DFT results

[r2SCAN+rVV10] Ga1 In1 S1 Se1 (space group R3m), +3% uniaxial strain along [11-20]: computed band gap = 1.01 eV
[PBEsol] Hg4 Se1 Te3 (space group P-43m), +1.6% uniaxial strain along [110]: computed band gap = 0.00 eV
[HSE06@PBE] Mo1 O6 W1 (space group P4cc), +2% biaxial strain in the (110) plane: computed band gap = 1.58 eV
[PBEsol] Ga1 In1 N2 (space group P-6m2): computed band gap = 0.00 eV; vs measured: In0.5Ga0.5N (alloy, wurtzite, P63mc): band gap = 1.75 eV (film, 295 K, optical absorption)
[GW (G0W0@PBE)] O3 Sb2 (space group P-3m1): computed band gap = 0.56 eV; vs measured: O3 Sb2 (senarmontite, Fd-3m): band gap = 4.2 eV
[GFN1-xTB (tight binding)] Mo4 S1 Se7 (space group Cm) (remark: doubtful: it relaxed to a cell whose proportions differ from the given one's by over 8%): computed band gap = 0.95 eV
[LDA] Nb3 O8 Ti1 (space group Cmmm), -1.5% uniaxial strain along [010]: computed band gap = 0.00 eV
[GW (G0W0@LDA)] As1 Br4 Li1 (space group C2/m): computed band gap = 3.22 eV